Task: estimate the PET-MAD-S 1.6 (machine-learned potential) result for Pd3Ag3Sn2 [No. 25].
Answer: shear modulus (VRH average) 27.00 GPa, Young's modulus E in the Hill approximation 74.71 GPa, Poisson's ratio (Voigt–Reuss–Hill average) 0.384, speed of sound (longitudinal, polycrystalline) 3.681 km/s, transverse sound velocity vt of the polycrystalline aggregate 1.599 km/s and Debye temperature from elastic wave velocities 207.9 K

Q: What does r²SCAN give for ZrMo3N4 [No. 164] (+3.38% shear strain between [1-100] and [0001])?
A: The calculated Eg is 0.00 eV.

Q: What does PBE give for MgZn4Se5 [No. 160]?
A: The enthalpy of formation is -0.81 eV/atom.

Task: estimate the PBEsol+SOC result for a 2D form of PtPdSe2S2 (remark: doubtful).
Answer: ionization energy 5.69 eV

Task: estimate the PBEsol result for LaAlGe [I41md].
Answer: near-Fermi-level density of states (DOS, window half-width ≈ 0.2 eV) 0.189 states/eV per atom, shear modulus (VRH average) 52.63 GPa, Young's modulus E in the Hill approximation 129.2 GPa, elastic stiffness constant C11 114.7 GPa, elastic stiffness constant C12 55.45 GPa and elastic stiffness constant C13 51.84 GPa

Q: What does r2SCAN+D4 give for demicheleite-(Br) (BiSBr)?
A: The calculated Eg^dir is 2.372 eV.
In experiments on BiSBr (Pnma), the smallest direct gap is 1.97 eV (nanostructure, diffuse reflectance).

Q: What does r²SCAN give for GaAlSb2 [No. 12] (+2% biaxial strain in the (001) plane, other dimensions held) (remark: doubtful)?
A: The strain-induced change in total energy is 8.248 meV atom⁻¹.

Q: What does PBEsol give for cubic Laves phase LuAl2 [Fd-3m]?
A: The bulk modulus K is 89 GPa.

Q: What does r²SCAN give for CuAu-ordered GaInSb2 [P-4m2] (at 1.5 GPa)?
A: The volume per atom is 31.1 Å³/atom.

Task: estimate the r²SCAN result for Sn2PbSi5 [No. 35] (+2% biaxial strain in the (001) plane).
Answer: near-Fermi-level density of states (DOS, window half-width ≈ 0.2 eV) 0.039 states/eV per atom, strain-induced change in total energy 6.983 meV atom⁻¹ and avg. in-plane stress (+ = tension) 2.144 GPa

Q: What does LDA give for Ba2YInSe5 [No. 36] (+1% biaxial strain in the (001) plane)?
A: The harmonic mean of the directional hole effective masses is 0.507 mₑ.

Task: estimate the PBE result for Si3C2Ge [No. 156].
Answer: near-Fermi-level density of states (DOS, window half-width ≈ 0.4 eV) 0.191 states/eV per atom

Task: estimate the PBE result for MoCoSi [No. 189] (+1.5% uniaxial strain along [11-20]).
Answer: mean transverse strain ε_trans -0.465 %

Q: What does MACE-MPA-0 (machine-learned potential) give for CdSiNSb [P3m1] (+1.5% uniaxial strain along [1-100], other dimensions held) (remark: without LO-TO splitting)?
A: The top zone-centre optical mode is 783 cm⁻¹.

Q: What does GLLB-SC give for VAsO5 [No. 2] (+1% biaxial strain in the (001) plane) (remark: doubtful)?
A: The me* is 6.60 mₑ.

Q: What does RPBE give for a 2D form of ZrSiCSn (remark: doubtful)?
A: The WF is 4.20 eV.